First-principles data

Within r2SCAN, orthorhombic Li2Si2O5 in Ccc2 is found to have a formation energy from the elements of -2.83 eV atom⁻¹. When Li2Si2O5 (Ccc2) is measured, the formation enthalpy is -2560 kJ/mol (powder, 298.15 K, hydrofluoric acid solution calorimetry).
orthorhombic Sc5As2 in Cmcm was studied in r2SCAN, where its formation energy from the elements equals -0.91 eV atom⁻¹.
tetragonal ZnSiTeO6 in P4_2nm was studied in r2SCAN, where its formation energy from the elements equals -1.74 eV atom⁻¹.
Within r2SCAN+rVV10, hexagonal Cs2PbC14Bi6 in P-6 is found to have a formation energy from the elements of -0.05 eV atom⁻¹.
Within r2SCAN+rVV10, SiAs4Te7 in P-3m1 is found to have a formation energy from the elements of 0.04 eV atom⁻¹.
Within r2SCAN, tetragonal PrPt4Tl in I4/mmm is found to have a formation energy from the elements of -0.51 eV atom⁻¹.
Within r2SCAN+rVV10, orthorhombic Ba4Sc8Ru3RhSb4 in Cmmm is found to have a formation energy from the elements of -0.95 eV atom⁻¹.
Within r2SCAN, cubic Sc4Ge3 in I-43d is found to have a formation energy from the elements of -0.93 eV atom⁻¹.
Hf2ReCo in Fm-3m was studied in r2SCAN, where its formation energy from the elements equals -0.41 eV atom⁻¹.
tetragonal Sr4Sb2S in I-42d was studied in r2SCAN+rVV10, where its formation energy from the elements equals -1.56 eV atom⁻¹.
rhombohedral LiB2C2 in R-3m was studied in r2SCAN+D4, where its formation energy from the elements equals -0.03 eV atom⁻¹.
tetragonal Ti4Co9Al3 in I4/mmm was studied in r2SCAN, where its formation energy from the elements equals -0.48 eV atom⁻¹.
Within r2SCAN+U+rVV10, monoclinic LaCu2O4 in C2/c is found to have a formation energy from the elements of -1.88 eV atom⁻¹.
Mo4PdHg in Pmma was studied in r2SCAN, where its formation energy from the elements equals 0.06 eV atom⁻¹.
Within r2SCAN, tetragonal LiMgRhF6 in P4_2nm is found to have a formation energy from the elements of -2.81 eV atom⁻¹.
Within r2SCAN+rVV10, tetragonal Na2SrTeI2 in I4/mmm is found to have a formation energy from the elements of -1.64 eV atom⁻¹.
tetragonal Ru2ZnAl2 in I4mm was studied in r2SCAN, where its formation energy from the elements equals -0.49 eV atom⁻¹.
hexagonal Ho2Ni12As7 in P-6 was studied in r2SCAN, where its formation energy from the elements equals -0.56 eV atom⁻¹.
tetragonal Ta3WNi2N in I4_1/amd was studied in r2SCAN, where its formation energy from the elements equals -0.55 eV atom⁻¹.
Within r2SCAN, monoclinic Hf6C5 in C2/m is found to have a formation energy from the elements of -1.04 eV atom⁻¹.
IrRe2O6 in P42/mnm was studied in r2SCAN, where its formation energy from the elements equals -1.33 eV atom⁻¹.
Within r2SCAN, YAuTe2 in P3m1 is found to have a formation energy from the elements of -0.98 eV atom⁻¹.
Within r2SCAN+rVV10, AsI3 in P-3 is found to have a formation energy from the elements of -0.19 eV atom⁻¹. When AsI3 (R-3) is measured, the formation enthalpy is -57 kJ/mol (298 K).
orthorhombic CrZr3N6 in Cmc2_1 was studied in r2SCAN, where its formation energy from the elements equals -1.35 eV atom⁻¹.
Within r2SCAN, hexagonal Rb2Si4O9 in P6_3/m is found to have a formation energy from the elements of -2.85 eV atom⁻¹. As measured, Rb2Si4O9 (phase not stated) has a formation enthalpy of -1030 kcal/mol (298 K).
rhombohedral Mg2NiZn3 in R-3m was studied in HSE06, where its formation energy from the elements equals -0.23 eV atom⁻¹.
Within r2SCAN, SmOI in P4/nmm is found to have a formation energy from the elements of -3.00 eV atom⁻¹.
TmZrGe4 in Amm2 was studied in r2SCAN, where its formation energy from the elements equals -0.65 eV atom⁻¹.
Within r2SCAN, hexagonal HfWN2 in P6_3/mmc is found to have a formation energy from the elements of -0.83 eV atom⁻¹.
Within r2SCAN, rhombohedral ordered Mg0.6Zn0.4O in R-3m is found to have a formation energy from the elements of -2.41 eV atom⁻¹.
Within r2SCAN, orthorhombic BeSiN2 in Pmc2_1 is found to have a formation energy from the elements of -1.40 eV atom⁻¹.
Within r2SCAN+rVV10, tetragonal Ti5Re4Hg3 in P4/mmm is found to have a formation energy from the elements of -0.31 eV atom⁻¹.